First-principles data

Q: What does hybrid DFT (HSE06) give for thallium at the cadmium position (Tl_Cd) in AgCuCdGeSe4 (I-4) (1/4 substitution) (remark: doubtful: it includes the strain energy of another functional's geometry)?
A: The substitution energy is 1.29 eV.

Task: estimate the hybrid DFT (HSE06) result for a (010) slab of Bi3SbTe2 (C2/c) (film 13.9 angstroms in thickness).
Answer: computed band gap 0.00 eV

Task: estimate the optB88-vdW result for a (001) film of Y5AuTe4 (about 9 Å thick (on the ordered crystal's own axes), with In for the outermost Y).
Answer: computed band gap 0.00 eV

Task: estimate the DFT-PBEsol result for tin at the lead position (Sn_Pb) (site 3 of 4) in MgPb7Se8 (P-1) (1/14 substitution).
Answer: substitution energy 0.18 eV

Task: estimate the DFT (r2SCAN) result for MgZn7O8 (I-42m).
Answer: lattice constant a 4.553 Å and lattice constant c 18.21 Å

Q: What does AM05 give for a neutral Al vacancy in RuRhAlSi (F-43m) (32-atom cell, from the pure elements) (remark: doubtful: it includes the strain energy of another functional's geometry)?
A: The formation energy is 1.11 eV.

Task: estimate the DFT (r2SCAN) result for C substituting for N in LaZrN2 (R-3m) (1 in 14).
Answer: lattice constant a 3.399 Å, lattice constant c 17.70 Å, mean distance from the doped site to its 3 nearest neighbours 2.317 Å and change in volume per atom 0.891 %

Task: estimate the DFT (LDA) result for a (001) film of MgZnO2 (about 12 Å thick ({110} on the underlying cubic axes), with Cd for the outermost Zn).
Answer: ionization potential 4.76 eV

Q: What does DFT (r2SCAN) give for aluminum nitride (Fm-3m)?
A: The volume is 8.2 Å³/atom.
Measurements on AlN (P63mc) find a volume of 10.43 Å³/atom (diffraction).

Task: estimate the hybrid DFT (HSE06) result for a (001) slab of Ti6C2O (P4_2/mnm) (film 13.7 angstroms in thickness).
Answer: computed band gap 0.00 eV

Task: estimate the DFT (r2SCAN) result for sulfur at the bismuth position (S_Bi) in Ca4Bi2O (I4/mmm) (1/10 substitution).
Answer: lattice constant a 4.703 Å, lattice constant c 16.50 Å, mean distance from the doped site to its 9 nearest neighbours 3.228 Å and change in volume per atom -1.426 %

Q: What does DFT (r2SCAN) give for a neutral scandium vacancy defect (Vac_Sc) in LuScZrO5 (Cmc2_1) (32 atoms per supercell)?
A: The computed widest gap near the Fermi level is 3.612 eV and the computed gap between filled and empty levels is 0.252 eV.